We ran MS2 on Mg2ZnO3 (I4/mmm) (+2.25% biaxial strain parallel to (001)) and found that its calculated bandgap is 2.55 eV. We ran PBE0 on GaAl2NP2 (P3m1) (-1.5% biaxial strain parallel to (0001)) and found that its calculated bandgap is 1.51 eV. When AlN (P63mc) is measured, the band gap is 6.2 eV (adamantine, 300 K). We ran HSE06@PBE on 2H-aluminum nitride and found that its calculated bandgap is 5.54 eV. When unstrained LiAl (NaTl type, Fd-3m) is measured, the band gap is 0 eV (metallic, no gap). When NaTl-type lithium aluminide (+1% biaxial strain parallel to (001)) is calculated with GGA-PBEsol, the calculated bandgap is 0.00 eV. When antifluorite Na2Se (Fm-3m) (+1% biaxial strain in the (111) plane) is calculated with PBE0@PBE, the calculated bandgap is 3.58 eV. When LiZnF3 (Pm-3m) is calculated with GGA-PBE, the calculated bandgap is 3.37 eV. When GaF3 (R-3c) is measured, the band gap is 9.6 eV (rhombohedral). We ran HSE06@PBE on gallium trifluoride (GaF3) (R-3c) and found that its calculated bandgap is 7.32 eV. We ran DFT-LDA on Rb2O6IBr (R3m) and found that its calculated bandgap is 2.65 eV. We ran GW (G₀W₀@PBE) on InBN2 (P-4m2) ((110) plane strained biaxially by +1%, remaining dimensions unchanged) and found that its calculated bandgap is 1.43 eV. When TiMoN2 (P63/mmc) is calculated with GGA-PBE, the calculated bandgap is 0.00 eV. When BN (P-6m2) is measured, the optical gap is 6.04 eV (deep-UV cryogenic micro-photoluminescence of the exciton). When BN (P-6m2) (started as P-6m2) is calculated with HSE, the calculated bandgap is 5.70 eV. We ran WC on AuCd (P63/mmc) (on the lattice of AuSn) and found that its calculated bandgap is 0.00 eV. When antifluorite lithium selenide is calculated with GGA-PBE, the calculated bandgap is 2.98 eV. When CdAs2O6 (P-31m) is calculated with HSE, the calculated bandgap is 3.93 eV. In experiments on SiO2 (P42/mnm), the optical gap is 8.75 eV (single crystal, 290 K, optical absorption threshold). We ran B3LYP on stishovite (silicon dioxide) (P42/mnm) and found that its calculated bandgap is 7.84 eV. When LiGaTe2 (I-42d) is measured, the band gap is 2.31 eV (chalcopyrite). We ran HSE on chalcopyrite lithium gallium telluride (I-42d) and found that its calculated bandgap is 2.52 eV. We ran LDA (VWN) on InAl2PAs2 (P3m1) and found that its calculated bandgap is 0.80 eV. When BaAl2Si2 (I4/mmm) is calculated with DFT-LDA, the calculated bandgap is 0.00 eV. When LaSc3P4 (Pm-3m) is calculated with WC, the calculated bandgap is 0.00 eV. We ran rev-vdW-DF2 on CO2 (I-42d) and found that its calculated bandgap is 7.77 eV. When HgZn2Se2Te (P3m1) is calculated with LDA (VWN), the calculated bandgap is 0.00 eV. Measurements on NaPb3 (Pm-3m) find a band gap of 0 eV (cubic, a metal, no gap). When NaPb3 (Pm-3m) is calculated with GGA-PBE, the calculated bandgap is 0.00 eV. When TiTaNbC3 (I4mm) is calculated with GGA-PBEsol, the calculated bandgap is 0.00 eV. When ScGaN2 (P3m1) (-1.5% biaxial strain parallel to (0001)) is calculated with RPBE, the calculated bandgap is 2.25 eV.